* NiSn₃Sr (Cmmm): r2SCAN meta-GGA volume per atom 25.1 A^3/atom [observed: NiSn3Sr (I4mm): volume = 24.44 Å³/atom (diffraction)]
* Hf₂HgPd₃ (P4mm): r2SCAN meta-GGA imaginary part of the interband dielectric function at 3 eV 15, imaginary part of the interband dielectric function at 5 eV 13
* Fr₃LuO₈P₂ (P3̄m1): r2SCAN meta-GGA energy separation between the two highest valence bands 0.00 eV
* Cs₂F₆InNa (Fm3̄m): r²SCAN shifted to the HSE06 gap refractive index n (λ → ∞) 1.51, optical dielectric constant 2.27, 589 nm refractive index 1.52, Abbe number (νd) 85, photon energy at which the direct absorption coefficient reaches 1 μm⁻¹ 7.92 eV, computed energy difference ΔE (absorption onset minus band gap) 0.09 eV
* Fe₂MoTa₃ (P4/mmm): r2SCAN meta-GGA N_5d(EF) of Ta in states/(eV·Ta atom) 0.55, N_4d(EF) of Mo in states/(eV·Mo atom) 0.50, N_3d(EF) of Fe in states/(eV·Fe atom) 0.59
* CoPd8Zn2 (C2/m): r2SCAN meta-GGA magnetization M 0.29 μB/atom
* Ga₂Ir₅La₂ (R3̄m): r2SCAN meta-GGA N_5d(EF) of La in states/(eV·La atom) 0.51, N_4f(EF) of La in states/(eV·La atom) 0.070, N_5d(EF) of Ir in states/(eV·Ir atom) 0.57, N_4s(EF) of Ga in states/(eV·Ga atom) 0.034, N_4p(EF) of Ga in states/(eV·Ga atom) 0.31
* MgC2O4 (P21/c): r2SCAN meta-GGA r2SCAN band gap without spin-orbit coupling 4.01 eV
* ClCs₃I₂ (P3̄m1): r²SCAN+rVV10 computed energy band gap 4.46 eV
* C₃H₆N₈Na₂O₄ (P1̄): r²SCAN + spin-orbit coupling hole-band spin splitting 0.00 meV, spin-splitting parameter α of the valence band 0.00 eV Å, conduction-band spin splitting 0.00 meV, conduction-band spin-splitting coefficient α 0.00 eV Å
* Pt₅ScZn₄ (P4/mmm): r2SCAN meta-GGA first-neighbor distance r(Pt–Zn) 2.64 angstrom, first-neighbor distance r(Sc–Pt) 2.81 angstrom
* NaFe3Cl12 (R3c): r²SCAN+U+rVV10 mean Bader atomic volume of sodium 9.3 Å^3, mean Bader atomic volume of iron 10.9 Å^3, mean Bader atomic volume of chlorine 32.3 Å^3